Simulation summary

At the DFT-PBE level, C2 Si1 Ti1 (space group P-4m2) shows a conduction-band effective mass of 0.51 m0.
According to DFT-PBE, Ge1 Si1 Ta1 (space group P2) (at 8 GPa) has a volume of 14.9 Å³/atom.
According to DFT-PBE, MnSnN2 (space group C2/m) (+2.4% biaxial strain in the (010) plane, other dimensions held) has a net spin moment of 0.00 μB per atom.
According to PW91, In3 O6 Sc1 (space group Cm) has an E_f of -2.03 eV per atom.
At the DFT (LDA) level, N4 Pb1 Si2 (space group Imma) (remark: doubtful: it includes the strain energy of another functional's geometry) shows an E_f of -0.30 eV per atom.
According to DFT-PBEsol, B2 Ga1 P3 (space group P3m1) has a volume of 14.1 Å³/atom.
According to DFT-PBE, Cr1 O4 V1 (space group I4_1md) (+2.25% shear strain between [100] and [001]) has a mean nearest-neighbour (NN) spacing of 1.849 angstrom, a smallest first-neighbour distance of vanadium of 1.784 angstrom and a distance from V to its farthest first-shell neighbor of 2.165 angstrom.
According to DFT (LDA), Ag1 K5 S3 (space group P-62m) (+3% biaxial strain in the (0001) plane, other dimensions held) has a strain energy of 11.37 meV/atom and a mean in-plane stress σ∥ (positive = tensile) of 1.871 GPa.
At the DFT-PBE level, In1 N2 Y1 (space group P3m1) shows a conduction-band effective mass of 0.12 m0.
At the PBE+rVV10L level, Pd1 Sn4 (space group Ccce) shows a calculated band gap of 0.00 eV.
According to GW (G₀W₀@PBE), Ga2 S3 (space group Imm2) (at 6 GPa) has a calculated min. direct gap of 2.613 eV. Measurements on Ga2 S3 (Cc) at ambient pressure find a band gap of 3.2 eV.
According to rigid-ion Morse (force field), Mg1 O6 Si2 Zn1 (space group Cm) has a volume of 10.0 Å³/atom.
At the GW (G₀W₀@PBE) level, Al4PAs2Sb (space group Pmm2) (+3% biaxial strain in the (001) plane) shows a calculated band gap of 1.42 eV.
According to DFT (LDA), Si2 Sn1 (space group P6/mmm) has a volume of 19.3 Å³/atom.
According to DFT (LDA), Al2 As3 Cr6 Ga1 Mg1 (space group P-6m2) (-0.5% biaxial strain in the (0001) plane) has a calculated band gap of 0.00 eV.
At the r2SCAN+rVV10 level, Pb4 S1 Se1 Te2 (space group Pm) shows an E_f of -0.57 eV per atom.
At the DFT-PBEsol level, Co1 H1 O2 (space group Cmcm) shows an E_f of -1.13 eV per atom.
At the PW91 level, Li3SrGaTe4 (space group P-43m) shows a volume of 32.1 Å³/atom.
At the DFT (LDA) level, Ni shows an elastic stiffness c11 of 355.2 GPa, an elastic stiffness c12 of 211.7 GPa, an elastic stiffness c44 of 157.7 GPa, an isotropic Poisson ratio (VRH) of 0.307, an aggregate compressional wave velocity VP of 6.534 km s⁻¹ and an isotropic aggregate VS of 3.448 km s⁻¹. In experiments on it, the C11 is 250 GPa (rounded values), the C12 is 150.8 GPa (fcc, 0 K), the C44 is 124.7 GPa (single crystal, 293 K, adiabatic), the Poisson's ratio is 0.3 (fcc, 298 K), the longitudinal speed of sound is 5.6 km/s (approximate) and the transverse speed of sound is 3 km/s (polycrystal, 295 K).
According to MACE-MPA-0 (machine-learned potential), NbWMoSi6 (space group Fmm2) has a shear modulus (VRH average) of 172.7 GPa and an isotropic Young's modulus in the Voigt–Reuss–Hill (VRH) scheme of 423.1 GPa.
According to PBE+U, Na2Fe2C2O7 (space group P-31c) has a volume of 13.5 Å³/atom.
According to PET-OMat-S (machine-learned potential), Nb1 Sc1 Si2 (space group Pmc2_1) (-0.5% biaxial strain in the (001) plane) has a strain energy of 0.700 meV/atom and a mean in-plane stress σ∥ (positive = tensile) of -1.372 GPa.
At the DFT (LDA) level, Ga2SiTe (space group P3m1) shows a lowest zone-center optical phonon frequency (negative if imaginary) of 42.63 1/cm.
According to DFT-PBE, LaBiAl2O6 (space group P4/nbm) has an energy difference ΔE with respect to the I-42m ordered configuration of 3.930 meV/atom and a hole conductivity effective mass (directional harmonic mean) of 1.024 m0.